Compound	Symmetry	System	Functional	Remark	Result	experiment
Sc2SnSe4	Fd-3m	-	r²SCAN	-	atomic volume 27.6 Å^3/atom	-
B2 cobalt aluminide	-	+4.5% shear strain between [001] and [110]	HSEsol	-	softest optical mode frequency at q = 0 (negative if unstable) 316.9 cm⁻¹	-
trigonal CsScCdF6	P312	-	r²SCAN	without LO-TO splitting	top zone-centre optical mode 481 cm⁻¹	-
cubic Fr2MoCuI6	Fm-3m	at 1 GPa	BEEF-vdW	not the ground state; without LO-TO splitting	top zone-centre optical mode 156 cm⁻¹	-
BaGa2Si2	P-3m1	-	PET-OMat-S (machine-learned potential)	-	atomic volume 25.0 Å^3/atom	-
Ag2CdHfSe2Te2	Fmm2	-	BEEF-vdW	without LO-TO splitting	top zone-centre optical mode 213 cm⁻¹	-
Ag2CdGeS3Se	Cm	-	SevenNet-0 (machine-learned potential)	-	Voigt–Reuss–Hill shear modulus 10.75 GPa; modulus of elasticity (Hill average) 30.03 GPa; Poisson's ratio (Voigt–Reuss–Hill average) 0.397; polycrystalline P-wave velocity 3.596 km/s; speed of sound (shear waves, polycrystal) 1.488 km/s; Debye temperature (elastic) 172.3 K	-
Mg3CuAl3Si2	P-62m	-	PET-OMat-S (machine-learned potential)	without LO-TO splitting	top zone-centre optical mode 335 cm⁻¹	-
trigonal HfNb3CN3	P3m1	on the lattice of HfZr3CN3	HISS+SOC	-	theoretical band-gap energy 0.00 eV	-
HfCuZn	P-6m2	-	LDA	-	atomic volume 14.7 Å^3/atom	-
rhombohedral Ga2NP	R3m	-1% uniaxial strain along [1-100]	PBEsol	-	unit-cell edge length c 17.51 Å; ρ 4.947 g/cm³; nearest-neighbor distance averaged over all atoms 2.059 Å; minimum first-shell coordination distance d_min of P 2.250 Å; maximum first-shell P–neighbour separation r_max 2.346 Å; average Poisson strain 0.278 %	-
orthorhombic LuMoN3	Ama2	-	PBEsol	-	εs 25.5	-
rhombohedral Cu3S2Se	R3m	-	SevenNet-0 (machine-learned potential)	without LO-TO splitting	top zone-centre optical mode 305 cm⁻¹	-
TiIrRhIn	I-4m2	+1% biaxial strain in the (001) plane, other dimensions held	HSE06	-	softest optical mode frequency at q = 0 (negative if unstable) 134.0 cm⁻¹	-
tetragonal Ti2ZrRh	P4/mmm	-	PBEsol	-	Debye temperature (elastic) 335.9 K	-
monoclinic GaTe	C2/m	+3% uniaxial strain along [010]	r2SCAN+D3(BJ)	-	theoretical smallest valence-to-conduction band gap at the same k-point 1.074 eV	GaTe (C2/m): band gap 1.79 eV (roughly, extrapolated from 10 K, by photoreflectance, on a single crystal)
orthorhombic LaCuSnS3	Ama2	-	r²SCAN	-	theoretical band-gap energy 1.51 eV	-
trigonal Au2ZnGa2	P-3m1	on the lattice of Pt2ZnGa2	r²SCAN	without LO-TO splitting	top zone-centre optical mode 230 cm⁻¹	-
rhombohedral lithium niobate	R3c	-	LAK	-	ΔHf -2.78 eV/atom	formation enthalpy -1338 kJ/mol
trigonal rubidium hafnium chloride	P-3m1	on the lattice of Rb2TiCl6	G0W0+BSE	-	binding energy Eb of the lowest-energy direct exciton 1.883 eV; lowest dipole-allowed exciton energy 5.654 eV; refractive index at 589 nm including excitonic effects 1.746	-
hexagonal NbRuSi	P-6m2	-	LDA (VWN)	-	average DOS within approximately ±0.2 eV of the Fermi level 0.528 states/eV per atom; average Fermi velocity 5.342 10⁵ m/s	-
orthorhombic V2TiReS8	Pmm2	-	LDA	-	average DOS within approximately ±0.4 eV of the Fermi level 0.356 states/eV per atom; spin polarisation in the vicinity of the Fermi level 9.64 %; largest local magnetic moment (spin contribution) 0.562 Bohr magnetons	-
trigonal SrMgAu2In2	P-3m1	-	LDA	-	average DOS within approximately ±0.2 eV of the Fermi level 0.403 states/eV per atom	-
ZrSnPtS6	P3m1	-	optB88-vdW	-	ΔHf -0.97 eV/atom	-
orthorhombic AgSi	Immm	-	HSEsol	without LO-TO splitting	top zone-centre optical mode 414 cm⁻¹	-
trigonal InAl2AsSb2	P3m1	-	PBEsol	-	Voigt–Reuss–Hill shear modulus 26.44 GPa; modulus of elasticity (Hill average) 68.01 GPa; single-crystal elastic constant C11 90.86 GPa; single-crystal elastic constant C12 35.68 GPa; single-crystal elastic constant C13 30.22 GPa; single-crystal elastic constant C33 103.0 GPa	-
Ga3GeCN3	Pm	on the lattice of Ga3SiCN3	r2SCAN+D3(BJ)-ATM	without LO-TO splitting	top zone-centre optical mode 801 cm⁻¹	-
trigonal Cu2In3	P-3m1	-	PET-OMat-S (machine-learned potential)	-	softest optical mode frequency at q = 0 (negative if unstable) 65.52 cm⁻¹	-
rhombohedral Na2TlPBr6	R-3	-	PBEsol	-	bulk modulus K 14 GPa	-
tetragonal HfZr2Pd	P4/mmm	-	PET-OMat-S (machine-learned potential)	-	Voigt–Reuss–Hill shear modulus 39.68 GPa; modulus of elasticity (Hill average) 106.6 GPa; single-crystal elastic constant C11 167.7 GPa; single-crystal elastic constant C12 79.06 GPa; single-crystal elastic constant C13 101.7 GPa; single-crystal elastic constant C33 123.3 GPa	-
monoclinic Sr2Sc2O5	C2/m	-	HSE06	-	atomic volume 14.8 Å^3/atom	-
hexagonal V4C2AsSe	P-6m2	-	r²SCAN	-	ΔHf -0.66 eV/atom	-